r2SCAN meta-GGA run on monoclinic Bi₂SbS₂ (C2/m, no. 12) finished: cell volume per atom = 29.1 Å³ per atom
SevenNet-l3i5 (machine-learned potential) run on rhombohedral Ru₂RhNi₂Co₅ (R-3m, no. 166) (remark: without LO-TO splitting) finished: highest phonon wavenumber at q = 0 (without LO–TO splitting) = 251 cm-1
WC run on SrSc2InGe (I4mm) finished: calculated bandgap = 0.00 eV
HSE06 hybrid DFT run on orthorhombic UAs₂ (Pnma, no. 62), biaxially strained by +3.6% in the (100) plane, cell otherwise fixed finished: calculated bandgap = 0.00 eV [experiment: unstrained UAs2 (P4/nmm): band gap 0 eV (a metal, no gap)]
r2SCAN+D3(BJ) run on monoclinic Hf₂PtS₂Se₄ (Cm, no. 8), +2% axial strain in the [001] direction finished: energy difference ΔE with respect to the unstrained lattice = 0.480 meV/atom, uniaxial stress σ (positive in tension) = 0.380 GPa
PET-OMat-S (machine-learned potential) run on tetragonal Ti₈Fe₃Ag (P4/mmm, no. 123) finished: cell volume per atom = 15.0 Å³ per atom
N12-SX run on Ti2W2Co2NiPt (Cmmm), +1% biaxial strain in the (001) plane finished: density of states within about 0.2 eV of the Fermi energy = 0.580 states/eV per atom
HSE06 hybrid DFT run on Nb6GaSn (Pm-3) finished: density of states within about 0.2 eV of the Fermi energy = 0.967 states/eV per atom